{"compound": "ZrTi3C2Se2", "space_group": "P3m1, No. 156", "method": "DFT (PBEsol)", "volume [Å³/atom]": 13.8}
{"compound": "Ta2V2CrRh", "space_group": "P-1, No. 2", "method": "DFT (PBEsol)", "volume [Å³/atom]": 14.4}
{"compound": "rhombohedral HoOF", "method": "HSE06 hybrid DFT", "volume [Å³/atom]": 13.2}
{"compound": "CaPdGaGe", "space_group": "R3m, No. 160", "method": "r2SCAN meta-GGA", "volume [Å³/atom]": 21.0}
{"compound": "In3Ag2Co2Sb3", "space_group": "P3m1, No. 156", "system": "at a pressure of 2 GPa", "method": "DFT (PBEsol)", "volume [Å³/atom]": 20.2}
{"compound": "TiCo2As2", "space_group": "P-3m1, No. 164", "system": "+1% uniaxial deformation along [1-100]", "method": "MACE-MPA-0 (machine-learned potential)", "volume [Å³/atom]": 15.0}
{"compound": "Al2In2NPAs2", "space_group": "C2, No. 5", "method": "PET-OMAD-S (machine-learned potential)", "volume [Å³/atom]": 21.0}
{"compound": "SnBi4S7", "space_group": "Cm, No. 8", "system": "-1.5% uniaxial deformation along [100]", "method": "SevenNet-0 (machine-learned potential)", "volume [Å³/atom]": 27.3}
{"compound": "RuAl2", "space_group": "I4/mmm, No. 139", "system": "+1.5% (100) biaxial strain", "method": "AM05", "volume [Å³/atom]": 13.9}
{"compound": "KS", "space_group": "P63/mmc, No. 194", "system": "NiAs-type starting geometry", "method": "r2SCAN meta-GGA", "volume [Å³/atom]": 28.5}
{"compound": "Li3Ge", "space_group": "Fm-3m", "method": "MACE-MPA-0 (machine-learned potential)", "volume [Å³/atom]": 15.1}
{"compound": "pyrite-type PdSe2", "system": "at a pressure of 6 GPa", "method": "MACE-MPA-0 (machine-learned potential)", "volume [Å³/atom]": 19.0, "expt.": "PdSe2 (Pbca) at ambient pressure: volume = 21.20 Å³/atom (diffraction)"}
{"compound": "PbGeAs2", "space_group": "I-42d, No. 122", "system": "at a pressure of 1 GPa", "method": "DFT (PBEsol)", "volume [Å³/atom]": 24.7}
{"compound": "Zn3P2O8", "space_group": "P-1, No. 2", "method": "DFT (PBEsol)", "volume [Å³/atom]": 11.2, "expt.": "Zn3P2O8 (C2/c): volume = 12.80 Å³/atom (diffraction)"}
{"compound": "CdHg3MgTe5", "space_group": "R3m, No. 160", "system": "at a pressure of 6 GPa", "method": "r2SCAN meta-GGA", "volume [Å³/atom]": 31.3}
{"compound": "Zn2In2As2SeS", "space_group": "Pm, No. 6", "method": "PET-OMat-S (machine-learned potential)", "volume [Å³/atom]": 26.0}